Calculated properties

Q: What does HSE give for oxygen-site nitrogen (NO) (next to 1 Ru) in Ba₃Ru₂BiO₉ (P-3m1) (1/18 substitution) (remark: doubtful: the cells may differ in a second way, such as a distortion that only some of them made, so their differences needn't come from the stated change)?
A: The substitution energy is 2.38 eV.

Q: What does r²SCAN give for copper-site rhodium (Rh_Cu) in ilmenite-type CuVO₃ (R-3) (1/8 substitution)?
A: The net spin moment of the cell is 2 μB and the largest spin moment on one atom is 0.620 μB.

Task: estimate the DFT-LDA result for a neutral S-on-Se antisite (site 2 of 9) in Ta4MoSSe9 (R3m) (45-atom cell).
Answer: density of states within about 0.4 eV of the Fermi level 0.557 states/eV per atom

As measured, In2O3 (Ia-3) has an electron affinity of 4.3 eV.
Q: What does HSE06@PBE give for Rh2O3(II)-type In₂O₃(010) (8.3-Å-thick slab)?
A: The electron affinity is 5.97 eV.

Task: estimate the optB88-vdW result for a neutral vacant indium site (VIn) in Ta₂NbIn₂S₆ (C2) (33-atom supercell, referenced to the pure elements) (remark: doubtful: it includes the strain energy of another functional's geometry).
Answer: defect formation energy 0.10 eV

Task: estimate the PBEsol+DMFT result for Rh₂MoO₆(001) (P4₂/mnm) (13.5-Å-thick slab).
Answer: largest lasting moment of a d shell in the paramagnet 0.053 μB and largest instantaneous moment of a d shell 1.542 μB

Task: estimate the GGA-PBEsol result for CoNi₃Cu₂(11-20) (P3m1) (4.9-Å-thick slab).
Answer: density of states within about 0.2 eV of the Fermi level 1.175 states/eV per atom, spin polarisation near the Fermi level -67.61 % and largest spin moment on one atom 1.943 μB

Task: estimate the r2SCAN+rVV10 result for LiLuSeS (P1).
Answer: energy of formation -2.04 eV/atom

Q: What does r²SCAN give for Ba₃Si₂GeO₉ (R-3m)?
A: The bulk modulus is 141 GPa.

Experimentally, Fe3Ge (P63/mmc) has an ordered moment of 2 μB (hexagonal kagome, Mn3Sn type, for Fe).
Q: What does r²SCAN give for D019 Fe₃Ge (P6₃/mmc)?
A: The density of states within about 0.4 eV of the Fermi level is 0.534 states/eV per atom, the spin polarisation near the Fermi level is -19.96 % and the largest spin moment on one atom is 2.477 μB.

Task: estimate the GGA-PBEsol result for Y3Ag2In (P4/mmm).
Answer: density of states within about 0.2 eV of the Fermi level 0.743 states/eV per atom

Task: estimate the GGA-PBEsol result for LaY₃Ni₄O₁₀ (Pm).
Answer: mean electron mass 1.77 m_e

Task: estimate the rigid-ion Morse (force field) result for ordered Mg₀.₅Zn₀.₅O(100) (Pna2₁) (8.5-Å-thick slab).
Answer: surface energy 1.22 J/m2

Q: What does r²SCAN give for carbon-site boron (BC) (site 6 of 8) in TiSi₇C₈ (Cm) (1/16 substitution)?
A: The lattice constant a is 21.08 Å, the lattice constant b is 3.126 Å, the lattice constant c is 5.430 Å, the mean distance from the doped site to its 4 nearest neighbours is 1.969 Å and the change in volume per atom is 1.259 %.

Q: What does r²SCAN give for Nb substituting for Ta (site 1 of 3) in Ta3Si5C8 (P3m1) (16.7% Nb)?
A: The lattice constant a is 3.175 Å, the lattice constant c is 21.63 Å, the mean distance from the doped site to its 4 nearest neighbours is 2.077 Å and the change in volume per atom is 0.035 %.

Task: estimate the r²SCAN result for FeCoPt2O6 (Cmmm).
Answer: net moment 0.50 μB/atom

Task: estimate the PET-OMat-S (machine-learned potential) result for calcium-site scandium (ScCa) in SrCa₂Mg₉ (R-3m) (1/8 substitution).
Answer: substitution energy 0.61 eV

Task: estimate the GGA-PBEsol result for neutral antisite aluminum on the magnesium sublattice (AlMg) (site 1 of 2) in Mg₃AlB₈ (P6/mmm) (48-atom supercell, referenced to the pure elements).
Answer: defect formation energy -0.13 eV

Q: What does r2SCAN+D3(BJ)-ATM give for MgLaNO(100) (Pca2₁) (11.4-Å-thick slab)?
A: The theoretical band gap is 1.91 eV.

Q: What does r²SCAN give for titanium-site indium (InTi) in Ti₂MnSe₆ (C2/m) (1/6 substitution) (remark: doubtful: it includes the strain energy of another functional's geometry)?
A: The substitution energy is 3.05 eV.

Task: estimate the r2SCAN+rVV10 result for a neutral vacant lutetium site (VLu) in CaLu₂O₄ (Fd-3m) (28-atom supercell, referenced to the pure elements).
Answer: defect formation energy 13.88 eV

Q: What does HSE give for the (11-20) surface of TiPdGe (P-6m2) (10.6 Å film)?
A: The density of states within about 0.2 eV of the Fermi level is 0.204 states/eV per atom.

Q: What does r2SCAN+rVV10 give for Z-phase NbCrN?
A: The energy of formation is -0.87 eV/atom.

Q: What does GGA-PBEsol give for Mn6Rh5Pd (Cmmm)?
A: The bulk modulus is 195 GPa.